{"formula": "NiGeTeO6", "sg": "P312", "xc": "hybrid DFT (HSE06)", "largest local moment [μ_B]": 1.77, "μ0M [T]": 0.00, "energy of the lowest non-ferromagnetic order relative to the ferromagnetic state [meV per magnetic atom]": -5}
{"formula": "AgC6F5", "sg": "Cmcm", "case": "B(C) center", "xc": "r²SCAN+rVV10, against HSE06's band edges", "distance of the deepest charge transition level from the closer band edge [eV]": 1.85, "dopant acceptor level above the VBM [eV]": 1.85}
{"formula": "Ba2NF", "sg": "R-3m", "xc": "DFT (r2SCAN)", "volumetric mass density [g/cm³]": 5.57, "ΔE vs. competing phases [meV per atom]": -3, "atomisation energy per atom [eV/atom]": 4.40}
{"formula": "SrAl2Se4", "sg": "Cccm", "xc": "an estimate of Ce³⁺'s light (PBEsol ΔSCF and a learned potential's force constants, scaled to measurement)", "estimated Eem (Ce³⁺, 5d→4f) [eV]": 3.07}
{"formula": "Cu2CdGeS4", "sg": "Pc", "xc": "r²SCAN+rVV10", "formation energy [eV/atom]": -0.5}
{"formula": "CoP(011) slab", "sg": "Pnma", "xc": "DFT (r2SCAN)", "surface formation energy [J m⁻²]": 1.1}
{"formula": "NaInS2", "sg": "R-3m", "xc": "an optimally tuned hybrid (PBE-based, with a spin-orbit correction)", "calculated lowest direct band gap minus fundamental band gap from the optimally tuned hybrid [eV]": 0.23}
{"formula": "In23Se28", "sg": "Cm", "xc": "r²SCAN+rVV10", "volumetric mass density [g/cm³]": 6.10, "ΔE vs. competing phases [meV per atom]": 22, "atomisation energy per atom [eV/atom]": 3.32, "total density of states (TDOS) at EF [per eV per atom]": 0.14}
{"formula": "In3Te2S2", "sg": "C2/m", "xc": "r²SCAN+rVV10", "formation energy [eV/atom]": -0.5}
{"formula": "Fe4Al3Si(101) slab", "sg": "I4/mmm", "xc": "DFT (r2SCAN)", "surface formation energy [J m⁻²]": 1.6}
{"formula": "tetragonal WO3", "sg": "P4/nmm", "xc": "r²SCAN+rVV10", "net magnetic moment μ [μB per atom]": 0.0}
{"formula": "SiSeS", "sg": "P21/c", "case": "As(Si) center", "xc": "r²SCAN+rVV10, against HSE06's band edges", "donor ionization energy ΔED from the conduction band edge [eV]": 2.43, "energy of the defect's acceptor level (E_VBM = 0) [eV]": 1.71, "distance of the deepest charge transition level from the closer band edge [eV]": 1.71}
{"formula": "CuZn2InSe4", "sg": "I-42m", "xc": "r²SCAN+rVV10", "formation energy [eV/atom]": -0.7}
{"formula": "CaZrV2O8", "sg": "I-4m2", "xc": "DFT (r2SCAN)", "optical permittivity ε_opt": 4.39, "minimum optical phonon frequency at q = 0 [cm⁻¹]": 88, "maximum phonon frequency ω_max at Γ (with NAC) [cm⁻¹]": 978}
{"formula": "LaAuZnAs2", "sg": "Cm", "xc": "r²SCAN+rVV10", "shear modulus [GPa]": 30, "modulus of elasticity in tension [GPa]": 81}
{"formula": "Ga4SnSb2Se", "sg": "I-4", "xc": "the study of doping limits (r²SCAN, against HSE06's band edges)", "p-type dopability limit above the valence band edge [eV]": 0.23, "E_CBM − E_pin for n-type doping [eV]": 0.30}
{"formula": "Pb5S2Br6(101) slab", "sg": "C2/m", "xc": "r²SCAN+rVV10", "surface formation energy [J m⁻²]": 0.3}
{"formula": "LiLa4AuO8", "sg": "Cmmm", "xc": "DFT (r2SCAN)", "volumetric mass density [g/cm³]": 7.13, "ΔE vs. competing phases [meV per atom]": -25, "atomisation energy per atom [eV/atom]": 6.08}
{"formula": "ordered AgIn0.5Ga0.5O2(11-1) slab", "sg": "P2/m", "case": "slab: large", "xc": "the study of adsorption in HSE06 (starting from r²SCAN's structures)", "CO adsorption energy (HSE06) [eV]": -0.17}
{"formula": "AlPO4", "sg": "P21", "experiment": "AlPO4 (phase not stated): optical gap = 8.1 eV", "xc": "hybrid DFT (HSE06)", "calculated Eg [eV]": 7.5}
{"formula": "AuCu3-type ScIn3", "sg": "Pm-3m", "case": "(111) surface", "xc": "DFT (r2SCAN)", "remark": "on (111), N next to In and Sc, H to Sc", "energy of dissociatively adsorbed NH3 with adjacent fragments, using the r²SCAN functional [eV]": -0.23}
{"formula": "ScRh36Sn23", "sg": "R3", "xc": "DFT (r2SCAN)", "net magnetic moment μ [μB per atom]": 0.0}
{"formula": "CaNi6Ge4", "sg": "P-6m2", "xc": "DFT (r2SCAN)", "shear modulus [GPa]": 58, "modulus of elasticity in tension [GPa]": 153}
{"formula": "YTa3N6", "sg": "P21/m", "case": "N(i) center", "xc": "r²SCAN, against HSE06's band edges", "donor ionization energy ΔED from the conduction band edge [eV]": 0.52, "energy of the defect's acceptor level (E_VBM = 0) [eV]": 0.77, "distance of the deepest charge transition level from the closer band edge [eV]": 0.52}